Calculated properties

Crystal	Space group	System	lab value	Functional	Result
Ga4PAsSb2	Amm2, No. 38	at 1 GPa	-	HSE	calculated lowest direct band-gap energy E_dir 0.772 eV
MgCu2SiS4	Pmn21, No. 31	-0.5% biaxial strain in the (001) plane	unstrained MgCu2SiS4 (Pmn21): band gap 3.2 eV (powder, UV/Vis/NIR diffuse reflectance)	HSE	calculated lowest direct band-gap energy E_dir 3.127 eV
Ga5AsSb4	I-4, No. 82	+1.5% biaxial strain in the (110) plane	unstrained GaAs0.2Sb0.8 (alloy, F-43m): band gap 0.68 eV (polycrystal, 300 K, optical)	HSE	calculated lowest direct band-gap energy E_dir 0.526 eV; elastic strain energy 3.925 meV per atom; mean biaxial stress (tension positive) 1.610 GPa
α-Ga2O3	-	+2.25% shear strain between [0001] and [11-20]	unstrained Ga2O3 (α (corundum), R-3c): smallest direct gap 5.3 eV	PBEsol+D3	calculated lowest direct band-gap energy E_dir 2.995 eV
PCl5	P21/c, No. 14	-	-	GW (G0W0 from PBE)	calculated lowest direct band-gap energy E_dir 5.279 eV
Cs2TeAt6	I4/mmm, No. 139	-	-	HSE	calculated lowest direct band-gap energy E_dir 1.804 eV
ilmenite-type MgGeO3	R-3, No. 148	-1% uniaxial strain along [1-100]	unstrained MgGeO3 (Pbca): optical gap 5.68 eV (polycrystal, 295 K, diffuse reflectance)	r²SCAN	calculated lowest direct band-gap energy E_dir 4.982 eV
ZnSe	P42/mnm, No. 136	-1.5% biaxial strain in the (100) plane	unstrained ZnSe (F-43m): band gap 2.82 eV; unstrained ZnSe (phase not stated): hole mass 0.6 m_e (300 K, zincblende and wurtzite not distinguished)	HSE	calculated lowest direct band-gap energy E_dir 2.541 eV; hole conductivity effective mass (directional harmonic mean) 0.379 m_e; elastic strain energy 2.591 meV per atom; mean biaxial stress (tension positive) -1.079 GPa